First-principles data

Compound & Space group & System & measured & Functional & Remark & Computed band gap [eV] \\
\hline
Ag2ZrCl6 & R-3 & ε_biax = -1% in the (0001) plane & - & M08-SO & - & 6.9 \\
TaNi6Sn & P4/mmm & ε_biax = -1% in the (110) plane & - & DFT (PBEsol) & - & 0.0 \\
Ba2LaTaO6 & I4/m & - & - & GW (G0W0 from HSE06) & - & 5.5 \\
In5Ga2As7 & R3m & keeping the In5Ga2P7 lattice & - & HSE06 hybrid DFT & - & 1.0 \\
Ti2SnAsTe2 & P-4m2 & - & - & HSE06+D3(BJ) & - & 0.0 \\
InGa4BSb6 & P3m1 & - & - & DFT-LDA & - & 0.0 \\
CsIrO2 & P-3m1 & - & - & HSE06 hybrid DFT & - & 2.3 \\
Au2AlBSe4 & I-4 & - & - & WC & - & 0.2 \\
6H-SiC & P63mc & +1.6% biaxial strain in the (0001) plane & unstrained SiC (6H, P63mc): band gap = 2.9 eV (298 K) & evGW0@PBEsol & - & 2.8 \\
MgZnCd5Te7 & Cm & at 3 gigapascals & - & HSE06 hybrid DFT & - & 2.0 \\
Ti2Ga & P6_3/mmc & - & - & DFT (PBEsol) & - & 0.0 \\
Rb2LiYCl6 & Fm-3m & - & - & DFT (PBEsol) & - & 4.9 \\
L12 TiIr3 & Pm-3m & at 20 GPa & - & r2SCAN meta-GGA & - & 0.0 \\
ordered BeHg0.5Zn0.5Se2 & Cm & [100]–[010] shear strain: +1.8% & - & HISS & - & 2.4 \\
Lu2S2Te & Immm & - & - & DD-r2SCANH & - & 2.9 \\
InTe & R-3m & -0.8% biaxial strain in the (0001) plane & unstrained InTe (tetragonal TlSe-type, I4/mcm): band gap = 0.4 eV (77 K, scanning tunnelling spectroscopy) & PBE0 & - & 1.6 \\
AsTe3 & P4/mmm & - & - & N12 & - & 0.0 \\
RbLi2BiBr3Cl3 & P1 & ε_biax = +1% in the (100) plane & - & evGW0@r2SCAN & - & 6.0 \\
ZrSi3C4 & Amm2 & - & - & HSE06 hybrid DFT & - & 1.8 \\
A15 V3Ir & - & under uniaxial strain of +3% in the [001] direction, other dimensions fixed & unstrained V3Ir (A15, Pm-3n): band gap = 0 eV (a metal, no gap) & BEEF-vdW & - & 0.0 \\
MnSb2 & Pnnm & - & - & HSE06 hybrid DFT & doubtful: it relaxed to a cell whose proportions differ from the given one's by over 8% & 0.0 \\
ScPd2In2 & P-3m1 & - & - & HSE06 hybrid DFT & - & 0.0 \\
AgCuMgSiSe4 & I-4 & - & - & HSE06 hybrid DFT & - & 1.9 \\
Fr2AgScBr2Cl4 & I4/mmm & - & - & TM & - & 3.0 \\
ZrTi4NbN6 & P3m1 & - & - & r2SCAN meta-GGA & - & 0.0 \\
La2Cu2SbP & P-6m2 & on the lattice of La2Pt2SbP & - & HSE06 hybrid DFT & - & 0.0 \\
SeO2 & P212121 & - & - & rVV10 & - & 3.1 \\
Ni2SnSb & P-6m2 & ε_biax = +1.2% in the (0001) plane & - & PBEsol+DMFT & - & 0.0 \\
AgHg2InSe4 & I-42m & ε_biax = -1% in the (001) plane & - & HSE06 hybrid DFT & - & 0.4 \\
SrZn2Bi2 & C2/m & - & - & DFT (PBEsol) & - & 0.0 \\
VHf2S2Se4 & C2 & keeping the SnHf2S2Se4 lattice & - & r2SCAN+rVV10 & - & 0.0 \\
Ti2WRh3 & P4/mmm & - & - & DFT-LDA & - & 0.0 \\